DFT results

beta-sodium trioxovanadate(V) (Pnma, orthorhombic)
functional: r²SCAN
calculated band gap: 3.4 eV
lab value: NaVO3 (C2/c): band gap = 3.1 eV (powder, 295 K, diffuse reflectance)

NiZr2Te4 (P-3m1), no spin
functional: r²SCAN
calculated band gap: 0.0 eV